DFT results

VCr3B3C [Amm2, orthorhombic] by PBEsol → calculated band gap 0.0 eV
InGaAu2S6 [P1, triclinic] by PBEsol → density 5.827 g/cm^3, average nearest-neighbor distance 2.359 Å, lattice constant a 5.852 Å, lattice constant b 6.278 Å, lattice constant c 6.696 Å, average distance from In to its 5 nearest neighbors 2.576 Å
SnSeS (110) surface [Imma, orthorhombic], 5.4 Å film by PBE → average nearest-neighbor distance 2.545 Å, film thickness measured between the outermost atomic centers 3.290 Å, minimum atomic pair distance r_min 2.493 Å
Ta2O5 [Pmmn], (010) surface, 6.5 Å film by PBEsol → E_surf 0.8 J m-2
Bi2O2Te (101) surface [I4/mmm, tetragonal], 11.4 Å film by r2SCAN → E_surf 0.4 J m-2
Si5GeN8 [R-3m, rhombohedral] by LDA (remark: doubtful: it includes the strain energy of another functional's geometry) → formation energy -1.4 eV atom⁻¹
Zn8S4Se3Te [Pm, monoclinic] by Stillinger-Weber (force field) → arithmetic mean of the Voigt and Reuss shear moduli 31.85 GPa, E_Hill 84.42 GPa, maximum phonon frequency at Γ (simulation cell) 442.0 cm^-1
Hf3MoW2N6 [P-62m, hexagonal] by PBE (remark: doubtful: it includes the strain energy of another functional's geometry) → formation energy -0.8 eV atom⁻¹
ZnSiN2 [P3m1] by PBE → mean atomic volume 11 Å³/atom
Ga2TeSe [P-3m1, trigonal], two-dimensional (2D) nanosheet, 2 layers by MS2 → EA 3.8 eV
Hg2Zn3S4Se (010) surface [Imm2, orthorhombic], 4.0 Å film by PET-MAD-S 1.6 (machine-learned potential) → E_surf 0.3 J m-2
mixed-valence perovskite CsAuCl3, neutral Cs vacancy (V_Cs), 30-atom cell by PBEsol → mean outward displacement of first-shell atoms from the defect site 0.036 Å, maximum atomic displacement in the host lattice 0.127 Å
HfO2 [P21212], N substituting for O (site 3 of 3), 12.5% N by HSE06@PBE → calculated electronic gap between occupied and empty levels 2.634 eV, cell spin magnetic moment 1 μB, maximum atom-resolved spin moment 0.273 μB
GeBi2Te4, neutral Ge vacancy in a sheet, under +1% of biaxial strain in its plane, 28-atom cell by PBEsol → workfunction 5.3 eV
InGaZnO4 [R3m, rhombohedral], Cd-on-Ga substitution (Cd_Ga), 1 in 4 by optB88-vdW → cell spin magnetic moment 0.917 μB, maximum atom-resolved spin moment 0.187 μB
Ba2LaNbO6 [C2/m, monoclinic], Sc-on-La substitution (Sc_La), 1 in 4 by vdW-DF (remark: doubtful: it includes the strain energy of another functional's geometry) → substitution energy -0.6 eV
La5Sb3 [P63/mcm, hexagonal], Pb-on-Sb substitution (Pb_Sb), 1 in 12 by PBE → substitution energy 1.2 eV
wurtzite CuCl [P63mc] by PBEsol → calculated band gap 1.0 eV [expt.: CuCl (F-43m): band gap = 3.4 eV (direct)]
Lu2TaNbO8 [P2] by r2SCAN → lattice constant a 5.064 Å, lattice constant b 5.386 Å, lattice constant c 5.253 Å, density 8.759 g/cm^3, average nearest-neighbor distance 1.967 Å, β (conventional cell) 95.88 °
ThHf2O6 [P-31m], neutral Hf interstitial, 27-atom cell, from the pure elements by MACE-MPA-0 (machine-learned potential) → formation enthalpy 4.0 eV
rock-salt LiF by PBEsol → mean atomic volume 8 Å³/atom [expt.: volume = 8.17 Å³/atom (diffraction)]
Ge4STeSe2 [Pm] by rVV10 → formation energy -0.2 eV atom⁻¹
beta-Si3N4 [P63/m, hexagonal], neutral Si vacancy (V_Si), 28-atom cell by r2SCAN (remark: doubtful) → maximum atom-resolved spin moment 0.694 μB
CrMoN2 [P63/mmc], (10-10) surface, 4.8 Å film by PBE (remark: doubtful) → average nearest-neighbor distance 2.025 Å, film thickness measured between the outermost atomic centers 4.629 Å, minimum atomic pair distance r_min 1.972 Å